## monoclinic Al₇BaCaGa (P2), +1% biaxial strain in the (010) plane
DFT-PBE results
volume: 22.8 Å³/atom

## monoclinic Al₂InN₆Sc₂Y (C2)
RPBE results
calculated smallest direct gap: 2.075 eV

## β-Sn (I41/amd)
GFN1-xTB (tight binding) results
volume: 22.2 Å³/atom
experiment: volume 27.06 Å³/atom (298 K, diffraction)

## trigonal MoNbSe₈W₂ (P3m1)
DFT (LDA) results
remark: doubtful: it includes the strain energy of another functional's geometry
energy of formation: -0.70 eV/atom

## CdZnSSe (P3m1), -0.75% biaxial strain in the (0001) plane
PBEsol+D3 results
mean electron mass: 0.10 m_e

## monoclinic CdO₃Sn (C2/m), -3.6% biaxial strain in the (001) plane
DFT-PBEsol results
longest distance from O to its first shell of neighbours: 2.233 Å
strain normal to the (001) plane: 5.167 %

## trigonal HfS₄Sn (P3m1), +1.5% shear strain between [1-100] and [11-20]
r2SCAN+D3(BJ) results
mean distance to the nearest neighbour: 2.542 Å
shortest distance from S to its first shell of neighbours: 2.531 Å
longest distance from S to its first shell of neighbours: 2.573 Å

## rhombohedral AlIn₃P₄ (R3m), +1% biaxial strain in the (0001) plane
DFT-PBEsol results
remark: without LO-TO splitting
top optical phonon: 426 cm-1

## CdSe₂Sn, nanosheet
DFT (r2SCAN) results
mean electron mass: 0.32 m_e

## Bi4SeS (P-3m1)
vdW-DF results
volume: 33.6 Å³/atom

## Pb6S5Se (C2/m), -1.5% biaxial strain in the (001) plane
DFT-PBEsol results
calculated band gap: 0.00 eV

## monoclinic Al₈CoCu₃ (C2)
DFT (LDA) results
density of states within about 0.4 eV of the Fermi level: 0.398 states/eV per atom

## hexagonal CoLi₆Sn₂ (P6̄2m), on the lattice of Li6CoBi2
DFT (LDA) results
remark: doubtful
density of states within about 0.2 eV of the Fermi level: 0.827 states/eV per atom

## orthorhombic BGaO₂S (Ima2), +2.4% shear strain between [010] and [001]
DFT-PBE results
remark: doubtful
hole mass (harmonic mean over directions): 3.539 m_e

## TaVSi4 (P2), +2% biaxial strain in the (001) plane
DFT (r2SCAN) results
density of states within about 0.4 eV of the Fermi level: 0.376 states/eV per atom

## hexagonal Se₂Ta (P6₃/mmc)
vdW-DF-cx results
remark: doubtful: it includes the strain energy of another functional's geometry
energy of formation: -0.82 eV/atom

## fluorite-type CoSi₂ (Fm3̄m)
GFN1-xTB (tight binding) results
volume: 13.7 Å³/atom
experiment: volume 12.87 Å³/atom (diffraction)

## LiH2OCl (Cmcm), +1.5% biaxial strain in the (100) plane, other dimensions held
DFT (r2SCAN) results
remark: doubtful
hole mass (harmonic mean over directions): 1.705 m_e

## half-Heusler BiNiY
revPBE results
bulk modulus: 76 GPa

## SSeSn, nanosheet
DFT-PBE results
mean in-plane Young's modulus of the sheet: 59.12 N/m

## tetragonal PbTiO3 (P4mm)
SevenNet-l3i5 (machine-learned potential) results
remark: doubtful: it relaxed to a cell whose proportions differ from the given one's by over 8%
volume: 14.1 Å³/atom
experiment: volume 12.66 Å³/atom (90 K, diffraction)

## anti-Ruddlesden-Popper Sr4P2O (I4/mmm), +1.5% biaxial strain in the (001) plane
PET-OMAD-S (machine-learned potential) results
energy relative to the unstrained cell: 4.256 meV/atom
mean in-plane stress, positive in tension: 1.727 GPa

## monoclinic CrOPdSe (Pm)
DFT (LDA) results
volume: 13.5 Å³/atom

## Dion–Jacobson Ca₂CsNb₃O₁₀ (P4/mmm)
DFT (r2SCAN) results
lowest optical phonon at the zone centre (negative if imaginary): -129.1 cm⁻¹